Mo2IrO6 [P-3m1, #164] | HSE (remark: not the ground state) | calculated band gap 0.00 eV
SrMgYTaO6 [F-43m] | HSE | calculated band gap 4.70 eV
Al4SnC2Se [P-6m2, #187] | HSE | calculated band gap 0.00 eV
Hf4Ag3PdCu4 [Cmmm, #65] | HSE | calculated band gap 0.00 eV
Ni3Pt [P6_3/mmc, #194] | optPBE-vdW | calculated band gap 0.00 eV
C8H18N2O4 [C2/m, #12], at 4 GPa | sX-LDA | calculated band gap 6.33 eV
antimony oxychloride [P4/nmm, #129] | HSE03 | calculated band gap 2.51 eV
Ca2HgC3N6 [C2/m, #12], same cell size and shape as Cd2HgC3N6 | DD-r2SCANH | calculated band gap 3.68 eV
La6InPb2 [P-62m] | LDA (VWN) | calculated band gap 0.00 eV
Hf3Ti2In3 [Immm], +3.6% shear strain between [001] and [100] | N12 | calculated band gap 0.00 eV
zinc-blende beryllium sulfide, biaxially strained by +1.5% in the (111) plane | r²SCAN | calculated band gap 3.56 eV; vs observed: unstrained BeS (F-43m): band gap = 5.5 eV
SiMnSe4 [C2/m, #12], biaxially strained by +0.5% in the (100) plane | HSE | calculated band gap 0.00 eV
TlAlPAs [Pmm2, #25] | TPSSh | calculated band gap 0.64 eV
SrSiO3 [Pm-3m], -1% biaxial strain in the (001) plane | GGA-PBEsol | calculated band gap 2.99 eV
Zr4NO [I4_1md, #109], under uniaxial strain of -1% in the [001] direction | TPSS | calculated band gap 0.00 eV
Y2Ag5Si2 [P4/mmm, #123] | HSE | calculated band gap 0.00 eV
K5AgO2Se [P4/mmm, #123], under uniaxial strain of -2% in the [001] direction | r²SCAN | calculated band gap 1.87 eV
zirconium titanate [I4_1md, #109], at 6 GPa | HSE | calculated band gap 3.99 eV; vs observed: ZrTiO4 (alloy, Pbcn) at ambient pressure: band gap = 3.65 eV (diffuse reflectance at room temperature)
YGe2TaO8 [I-4m2, #119], +4.5% axial strain along [001] at fixed cross-section | HSE03 | calculated band gap 4.52 eV
Mn3Cr3Ge2 [R32, #155] | GGA-PBEsol | calculated band gap 0.00 eV
Ti3GaN2 [P6_3/mmc, #194], at 7.5 GPa | HSE | calculated band gap 0.00 eV
La2SeO5 [Aem2, #39] | DD-RSH-CAM | calculated band gap 6.22 eV
Ba3Sr2CaPd3Ag3 [C2, #5], biaxially strained by -2% in the (100) plane | HSE | calculated band gap 0.00 eV
InGa3Al4N2P6 [Cm, #8], strained +3.6% in shear between [100] and [010] | r²SCAN | calculated band gap 0.00 eV
Ba4CuNiF12 [C2/m, #12] | HSE | calculated band gap 3.82 eV
A15 Ti3Ir [Pm-3n, #223], under uniaxial strain of +1.5% in the [110] direction | r2SCAN-L | calculated band gap 0.00 eV; vs observed: unstrained Ti3Ir (A15, Pm-3n): band gap = 0 eV (a metal, no gap)
CdPb4S5 [I4/mmm, #139] | HSEsol | calculated band gap 1.14 eV
V3Al [Cmcm, #63] | HSE | calculated band gap 0.00 eV; vs observed: V3Al (A15, Pm-3n): band gap = 0 eV (a metal, no gap)
CsK5As2 [P3m1, #156], same cell size and shape as CsK5P2 | HSE | calculated band gap 0.69 eV
Bi2InS4I [C2/m, #12], biaxially strained by +3% in the (001) plane | HSE | calculated band gap 2.00 eV
chlorine [Cmce, #64] | QSGW | calculated band gap 7.43 eV
SnPtS4 [Imma, #74] | PBE0 | calculated band gap 2.36 eV